Calculated properties

formula & symmetry & case & theory & result & measured \\
\hline
WMoO$_{4}$ & Cmmm & temperature: 300 & Boltzmann equation in r²SCAN+U & mean width of the phonons, as a share of their frequency, at 300 K by the Boltzmann equation in r2SCAN+U 0.84 %; share of the lattice thermal conductivity that is tunnelling between modes at 300 K by the Boltzmann equation in r2SCAN+U 0.56 % & - \\
BaGeSi & P2$_{1}$/m & - & a fit to the RPA's screening (on r²SCAN's bands) & inverse range of the screening 1.16 Å⁻¹ & - \\
KTlIn$_{2}$Te$_{4}$ & I422 & - & r²SCAN+rVV10 & energy of formation -0.68 eV per atom & - \\
Mg$_{2}$Ti$_{6}$Zn & Fmmm & - & r²SCAN+rVV10 & calculated band gap 0.00 eV & - \\
BiCuOSe & P4/nmm & - & AMSET without the carriers' screening of phonons (r²SCAN's bands fitted to HSE06's, with spin-orbit coupling) & share of polar phonons in the pure crystal's scattering of holes at 300 K 98 %; ratio of the best axis's peak power factor with holes at 300 K by AMSET to the worst axis's at that doping 3.0; peak power factor with holes at 300 K by AMSET along the best axis 17.7 μW/(cm K²); conductivity with 10¹⁹ holes per cm³ at 300 K by AMSET 29 S/cm; mobility with 10¹⁹ holes per cm³ at 300 K by AMSET 18 cm²/(V s) & - \\
GaAl$_{3}$N$_{4}$ & R3m & temperature: 300, grain: 20 & Boltzmann equation in PET-MAD, on a structure that the potential relaxed and DFT didn't & mean lattice thermal conductivity at 300 K by the Boltzmann equation in a learned potential 131.23 W/(m K); lattice thermal conductivity in its best direction at 300 K by the Boltzmann equation in a learned potential 166.69 W/(m K); lattice thermal conductivity in its worst direction at 300 K by the Boltzmann equation in a learned potential 60.31 W/(m K); ratio of the best direction's lattice thermal conductivity to the worst's at 300 K by the Boltzmann equation in a learned potential 2.76; mean lattice thermal conductivity with one isotope of each element at 300 K by the Boltzmann equation in a learned potential 136.87 W/(m K); mean width of the phonons, as a share of their frequency, at 300 K by the Boltzmann equation in a learned potential 0.20 % & - \\
CaCo$_{2}$O$_{4}$ & P2/m & - & HSE06 & calculated least direct gap 3.96 eV & - \\
Ti$_{2}$AlN & P6$_{3}$/mmc & - & phonons alone in PBEsol, at 300 K & mean free path of electrons at 300 K 8.7 nm & - \\
AgO & P42/m & (121) surface & r2SCAN & work function 5.48 eV & - \\
awaruite (FeNi$_{3}$) & - & double counting: fixed, bands: r2scan, kelvin: 600 & r²SCAN+DMFT at 600 K with a fixed double counting, paramagnetic, with an assumed rate for phonons & resistivity at 600 K by DMFT 95 μΩ cm & - \\
LiNb$_{3}$O$_{8}$ & C2/c & - & HSE06 & electronic permittivity 4.77; lowest optical vibration at Γ 66 cm⁻¹; highest vibration at Γ, with the longitudinal shift 919 cm⁻¹ & - \\
KMnHTe & P3m1 & - & r²SCAN+rVV10 & shear modulus 12 GPa; Young's modulus 30 GPa & - \\
Ba$_{8}$Sc$_{3}$Sb$_{5}$O$_{24}$ & Pm-3m & gap: G0W0 & the Bethe-Salpeter equation (on r²SCAN's bands, from G0W0's gap) & calculated photon energy of the first bright exciton (counted from G0W0's gap) 3.19 eV & - \\
β-As$_{2}$Te$_{3}$ & - & - & r²SCAN+rVV10 & volume 28.3 Å³ per atom & As2Te3 (C2/m): volume = 28.35 Å³/atom (300 K, diffraction) \\
Li$_{2}$Pt$_{3}$P & P4$_{1}$32 & - & r2SCAN & density 11.60 g/cm³; energy above competing phases -85 meV/atom; cohesive energy 4.69 eV/atom; states at Fermi level 0.22 per eV per atom & - \\
Be$_{4}$SeO$_{7}$ & F-43m & - & r2SCAN & shear modulus 132 GPa; Young's modulus 325 GPa & - \\
Tl$_{6}$Ti$_{2}$O$_{6}$S & C2/m & - & r2SCAN & density 6.91 g/cm³; energy above competing phases 15 meV/atom; cohesive energy 4.52 eV/atom & - \\
3R-NbS$_{2}$ & - & - & r2SCAN & least plasma energy over polarisations 0.59 eV; ratio of the second-greatest to the greatest of the three principal plasma energies 1; share of sunlight that a flat surface absorbs 69 %; transmittance of daylight through a film 10 nm thick 68 %; plasmonic quality −ε1/ε2 at 633 nm 0.00; reflectance at 633 nm 25 % & - \\
Y$_{4}$ZrRuRhN & C2 & spin-orbit: if heavy & r2SCAN & phonon-limited resistivity at 300 K along the best direction in r2SCAN, with any correction for spin-orbit coupling 142.72 μΩ cm; ratio of the highest to the lowest resistivity by direction in r2SCAN, with any correction for spin-orbit coupling 2.11; phonon-limited resistivity at 77 K by Ziman's formula in r2SCAN, with any correction for spin-orbit coupling 31.81 μΩ cm; rise of the phonon-limited resistivity with temperature at 300 K in r2SCAN, with any correction for spin-orbit coupling 0.357 % per K; Drude lifetime of the electrons at 300 K in r2SCAN, with any correction for spin-orbit coupling 8.2 fs; plasma energy in r2SCAN, with any correction for spin-orbit coupling 1.82 eV & - \\
Sc$_{7}$Ti$_{2}$TaN$_{10}$ & P-1 & (-221) facet & r2SCAN & surface energy 1.44 J/m² & - \\
InGa$_{4}$N$_{5}$ & I-4m2 & temperature: 300 & Boltzmann equation in PET-MAD, on a structure that the potential relaxed and DFT didn't & mean lattice thermal conductivity at 300 K by the Boltzmann equation in a learned potential 93.01 W/(m K); lattice thermal conductivity in its best direction at 300 K by the Boltzmann equation in a learned potential 109.51 W/(m K); lattice thermal conductivity in its worst direction at 300 K by the Boltzmann equation in a learned potential 59.99 W/(m K); ratio of the best direction's lattice thermal conductivity to the worst's at 300 K by the Boltzmann equation in a learned potential 1.83; mean lattice thermal conductivity with one isotope of each element at 300 K by the Boltzmann equation in a learned potential 108.47 W/(m K); mean width of the phonons, as a share of their frequency, at 300 K by the Boltzmann equation in a learned potential 0.20 % & InGa4N5 (alloy, P63mc): thermal conductivity = 4.7 W/(m K) (film, doped, 125 nm, along c, 295 K, time-domain thermoreflectance) \\
ThCr2Si2-type LaIr$_{2}$Si$_{2}$ & - & (104) facet & r2SCAN & surface energy 1.61 J/m² & - \\
CaBiAlTiO$_{6}$ & Pc & (010) facet & r2SCAN & surface energy 1.08 J/m² & - \\
ZrGeO$_{4}$ & I4$_{1}$/amd & temperature: 300 & Boltzmann equation in r²SCAN & mean lattice thermal conductivity at 300 K by the Boltzmann equation in r2SCAN 13.92 W/(m K); lattice thermal conductivity in its worst direction at 300 K by the Boltzmann equation in r2SCAN 13.04 W/(m K); ratio of the best direction's lattice thermal conductivity to the worst's at 300 K by the Boltzmann equation in r2SCAN 1.20; mean width of the phonons, as a share of their frequency, at 300 K by the Boltzmann equation in r2SCAN 1.37 %; share of the lattice thermal conductivity that is tunnelling between modes at 300 K by the Boltzmann equation in r2SCAN 3.67 % & - \\